First-principles data

According to MACE-MPA-0+D3(BJ) (machine-learned potential), rutile tin(IV) oxide has a lowest optical phonon at the zone centre (negative if imaginary) of 99.33 cm⁻¹. At the PBE+D3 level, AlSb (aluminium antimonide) (F-43m) shows a volume of 29.8 Å³/atom. Experiment gives it a volume of 28.86 Å³/atom (diffraction). According to GLLB-SC, ScCuS2 (P3m1) (+1.6% uniaxial strain along [0001], other dimensions held) has a hole mass (harmonic mean over directions) of 0.546 m_e. At the DFT (PBEsol) level, zinc-blende ZnTe (+1% biaxial strain in the (111) plane) shows a bulk modulus of 49 GPa. When unstrained ZnTe (F-43m) is measured, the bulk modulus is 51 GPa. According to DFT (PBEsol), Mg2AgAuSb2 (P-4m2) has a volume of 22.5 Å³/atom. According to PET-OMat-S (machine-learned potential), AlB2-type magnesium diboride has a volume of 9.6 Å³/atom. When it is measured, the volume is 9.68 Å³/atom (diffraction). According to hybrid DFT (HSE06), LiI (Pm-3m) has a calculated smallest direct gap of 3.029 eV. Measurements on LiI (Fm-3m) find a band gap of 5.9 eV. According to DFT (PBEsol), C1 N2 Ti3 (I4/mmm) has a volume of 9.5 Å³/atom. According to DFT (PBEsol), Ni1 Sb1 Ti1 (F-43m) has a formation energy of -0.54 eV/atom. According to PBEsol on HSE06 bands with spin–orbit coupling, zinc-blende InP (F-43m) (-2% uniaxial strain along [111]) has an electron mobility at 300 K (mean over directions) of 3619 cm²/(V s), an electron mobility at 300 K (along the stress) of 3463 cm²/(V s), an electron mobility at 300 K (across the stress, on average) of 3698 cm²/(V s), a hole mobility at 300 K (mean over directions) of 330.5 cm²/(V s), a hole mobility at 300 K (along the stress) of 726.5 cm²/(V s) and a hole mobility at 300 K (across the stress, on average) of 132.5 cm²/(V s). As measured, unstrained InP (cubic, F-43m) has an electron mobility of 4600 cm²/(V s) (300 K). As measured, unstrained InP (zincblende, F-43m) has a hole mobility of 0.015 m²/(V s), or 150 cm²/(V s) (298 K). According to DFT (PBEsol), niobium iron antimonide half-Heusler has a lattice constant a of 5.888 Å, a density of 8.804 g/cm³, a mean distance to the nearest neighbour of 2.549 Å, a shortest distance from Sb to its first shell of neighbours of 2.549 Å and a longest distance from Sb to its first shell of neighbours of 2.549 Å. In the lab, it shows a = 5.949 Å (polycrystal, 95.1% dense, X-ray diffraction). According to DFT (r2SCAN), Li2GeN2 (I4/mmm) has a volume of 14.5 Å³/atom. At the DFT (PBEsol) level, hexagonal-diamond Ge (P63/mmc) (at 3 GPa) (remark: without LO-TO splitting) shows a highest zone-center phonon of 300 cm-1. Experimentally, Ge (4-layer polytype, P63/mmc) at ambient pressure has a highest zone-centre phonon of 299 cm⁻¹ (powder, Raman). At the DFT (PBEsol) level, hcp Re (P63/mmc) (at 2.5 GPa) shows a resistivity at 300 K of 12.0 μΩ cm. In the lab, Re (A3, P63/mmc) at ambient pressure shows a resistivity of 19.8 μΩ cm (273 K). At the PET-OMAD-S (machine-learned potential) level, CdO (cadmium monoxide) (Fm-3m) (remark: without LO-TO splitting) shows a highest zone-center phonon of 263 cm-1. Experiment gives it a highest zone-centre phonon of 262 cm⁻¹ (rocksalt, infrared measurements). At the PET-OMat-S (machine-learned potential) level, ZnSiN2 (zinc silicon nitride) (P3m1) (+1% biaxial strain in the (0001) plane) shows an energy relative to the unstrained cell of 2.416 meV/atom and a mean in-plane stress, positive in tension of 3.547 GPa.